Computed values

Crystal; Space group; System; Functional; Remark; Result; experiment
orthorhombic Ti3Sn; -; -; DFT-r2SCAN; -; "unit cell dimension a 5.735 angstrom; lattice parameter b 10.50 angstrom; lattice parameter c 4.738 angstrom; mass per unit volume 6.107 g cm⁻³; average nearest-neighbor distance ⟨dNN⟩ 2.820 angstrom; minimum distance from Ti to its nearest neighbors 2.773 angstrom"; "a = 5.87, b = 10.37, c = 4.76 Å (93 K, powder X-ray diffraction, on the paper's own axes); Ti3Sn (P63/mmc): density 6 g/cm³"
LiAg2Pb; Fm-3m; -; DFT-PBE; -; "density of states within about 0.2 eV of the Fermi energy 0.254 states/eV per atom; average vF 9.725 10⁵ m/s"; -
Hf2Zr2SnS10; P-3m1; under biaxial strain of +1.5% in the (0001) plane; PBE+D3(BJ); -; out-of-plane strain normal to (0001) -0.725 %; -
ordered Sn0.5Ge0.5Se; R-3m; under biaxial strain of +1.5% in the (11-20) plane; DFT-PBE; -; "total energy per atom referenced to zero strain 3.538 meV per atom; average in-plane stress (σxx + σyy)/2 (tensile > 0) 1.561 GPa"; -
Ru2Ir2Cu3Al7; P4mm; under biaxial strain of -1.2% in the (100) plane; PET-OMAD-S (machine-learned potential); -; atomic volume 13 Å³/atom; -
CsInO2; P6_3/mmc; at 4 GPa; DFT-PBEsol; -; static εr 12; -
Mg2CdFeO4; P4/mmm; at 2.5 GPa; SevenNet-l3i5 (machine-learned potential); -; atomic volume 12 Å³/atom; -
Pb2SeTe; R-3m; at 0.5 GPa; GFN1-xTB (tight binding); -; atomic volume 28 Å³/atom; -
Sn; P6_3/mmc; -; DFT-PBE; -; "mass per unit volume 5.368 g cm⁻³; average nearest-neighbor distance ⟨dNN⟩ 2.874 angstrom; unit cell dimension a 4.698 angstrom; lattice parameter c 15.37 angstrom; average of the 4 shortest interatomic distances from the Sn site 2.879 angstrom"; Sn (phase not stated): density 7.3 g/cm³ (293 K, higher of two allotrope values)
CaTiO3; Cmcm; -; DFT-r2SCAN; -; "unit cell dimension a 7.615 angstrom; lattice parameter b 7.691 angstrom; lattice parameter c 7.683 angstrom; mass per unit volume 4.013 g cm⁻³; average nearest-neighbor distance ⟨dNN⟩ 2.044 angstrom; smallest separation between any titanium atom and another atom 1.951 angstrom"; CaTiO3 (perovskite, Pnma): density 3.98 g/cm³
SbGaNAs; R3m; -; DFT (LDA); -; enthalpy of formation 0.0 eV atom⁻¹; -
Ag2CuSn; I-4m2; -; AM05; -; density of states within about 0.2 eV of the Fermi energy 0.243 states/eV per atom; -
ordered Mg0.4Zn0.6S; R3m; -; DFT-PBEsol; -; electron effective mass m* 0.20 m_0; -
SnBiSbS4; I-4m2; -; rSCAN; doubtful: it includes the strain energy of another functional's geometry; enthalpy of formation -0.3 eV atom⁻¹; -
TiTa3Co8; P-4m2; -; MACE-MPA-0 (machine-learned potential); -; atomic volume 13 Å³/atom; -
Ga3P2As; Imm2; -; PET-OMat-S+D3(BJ) (machine-learned potential); -; K0 76 GPa; -